Computed values

According to DFT (r2SCAN), PtNi (space group No. 59) (ε_[001] = +2%, uniaxial) has a DOS within ~0.2 eV of EF of 1.149 states/eV per atom, a mean magnitude of the group velocity on the Fermi surface of 3.170 10⁵ m/s, a spin polarisation near the Fermi level of -74.11 %, a largest on-site spin moment of 0.931 μ_B, an elastic strain energy of 2.394 meV per atom and a uniaxial stress (tension positive) of 2.792 GPa. In the lab, unstrained Ni0.5Pt0.5 (alloy, Fm-3m) shows an ordered moment of 0.28 μB (for Ni, magnetic diffuse neutron scattering).
According to LAK, Ga2AlB2N5 (space group No. 160) has an average electron effective mass of 0.44 mₑ.
According to PET-OMAD-S (machine-learned potential), CaPtGa6 (space group P4/mmm) (remark: without LO-TO splitting) has a highest phonon wavenumber at q = 0 (without LO–TO splitting) of 248 1/cm.
At the DFT (r2SCAN) level, In2Sn (space group No. 225) (remark: doubtful: differences from other cells or methods may come from unequal k-meshes, smearings or other settings) shows a lowest optical phonon frequency at Γ (imaginary shown as negative) of 88.84 1/cm.
According to r²SCAN+SOC, Cs2NaVI6 (space group No. 164) ([1-100]–[0001] shear strain: +4.5%) (remark: doubtful: the run may have ended in a false, metastable or unconverged electronic or spin state) has a DOS within ~0.2 eV of EF of 0.558 states/eV per atom.
At the MS2 level, Cs2RbIrO6 (space group Fm-3m) shows a calculated direct band gap of 0.673 eV.
According to DFT (r2SCAN), AgBC4N4 (space group No. 215) ((001) plane strained biaxially by -1.6%) has a lowest photon energy hν with α ≥ 10 μm⁻¹ of 4.562 eV, a reflectivity R(λ = 589 nm) of 6.629 %, a refractive index at a wavelength of 589 nm of 1.694, an absorption index k at 589 nm of 0.000, a refractive index at a wavelength of 193 nm of 1.592 and an absorption index k at 193 nm of 0.006.
At the DFT (PBEsol) level, Au7Cu2In2 (space group No. 71) shows a formation energy of -0.10 eV per atom.
According to TASK, Ba2PtCuSb2 (space group No. 187) ((0001) plane strained biaxially by -3%) has a calculated VBM–CBM gap of 0.00 eV.
At the PBEsol+DMFT level, Ti2Mn2Co2AlGe (space group No. 115) (fixed Ti2Mn2Ir2AlGe cell) shows a largest paramagnetic-state d-shell local moment at long times of 0.933 μ_B, a largest instantaneous d-electron local moment of 2.050 μ_B and an effective mass enhancement of 1.687.
At the DFT (PBEsol) level, BaPO3 (space group No. 225) shows a volume of 11.9 A^3/atom.
According to r²SCAN0, In3Ga3NP4As (space group No. 1) ((010) plane strained biaxially by +0.75%) has a calculated VBM–CBM gap of 1.80 eV.